At the HSE06 hybrid DFT level, the tetragonal Co1 V8(1 1 0) surface in I4/mmm (12.3 Å film) shows a work function Φ of 5.03 eV.
At the r2SCAN+D3(BJ) level, a freestanding sheet of monoclinic Ag2 Cd1 P2 S6 in C2/c (1 layer) shows a VBM depth below vacuum of 6.32 eV.
According to r2SCAN meta-GGA, neutral F_i in rhombohedral F6 Ni1 Rh1 in R-3 (32-atom cell) has a cell spin magnetic moment of 11 μB and a largest atomic spin magnetic moment of 1.802 μB.
According to HSE06 hybrid DFT, the orthorhombic Co1 Ge1 Ti1(1 0 0) surface in Pnma (6.1 Å film) (remark: doubtful: it includes the strain energy of another functional's geometry) has a surface energy per unit area of 2.27 J/m².
In experiments on Mn2O3 (Ia-3), a = 9.411 Å (bixbyite, 298 K, X-ray diffraction). According to r2SCAN meta-GGA, Mn2O3 in Ia-3 has a cell parameter a of 9.409 angstrom.
At the GGA-PBEsol level, trigonal Al2 Ga1 N3 in P31m shows a heat of formation of -1.22 eV per atom.
When Ag1 In5 Te8 (P-42m) is measured, the band gap is 1.11 eV (optical). At the DD-r2SCANH level, tetragonal Ag1 In5 Te8 in P-42m shows a calculated widest gap in the density of states around EF of 1.241 eV and a calculated HOMO-LUMO gap of 1.241 eV.
According to DFT-LDA, neutral Pb_i in rhombohedral B6 Ba2 O12 Pb1 in R-3 (42-atom cell, from the pure elements) (remark: doubtful: it includes the strain energy of another functional's geometry) has an E_f of 1.72 eV.
According to r2SCAN meta-GGA, the orthorhombic Fe1 Nb8(0 0 1) surface in Fmmm (13.6 Å film) has a work function Φ of 4.64 eV.
According to r2SCAN meta-GGA, Sc_Ni in tetragonal Al2 Ni1 O4 in I41/amd (1 in 4) has a near-Fermi-level density of states (DOS, window half-width ≈ 0.4 eV) of 0.160 states/eV per atom, a spin polarisation near the Fermi level of -100 %, a cell spin magnetic moment of 5 μB and a largest atomic spin magnetic moment of 1.507 μB.
According to r2SCAN+rVV10, the orthorhombic Cr1 Rh5(0 1 0) surface in Cmmm (16.8 Å film) has a work function Φ of 5.00 eV.
According to HISS, P_O (site 1 of 3) in orthorhombic O3 Sr2 Zn1 in Pnma (1 in 24) has a calculated widest gap in the density of states around EF of 1.953 eV, a calculated HOMO-LUMO gap of 1.891 eV, a cell spin magnetic moment of 1 μB and a largest atomic spin magnetic moment of 0.421 μB.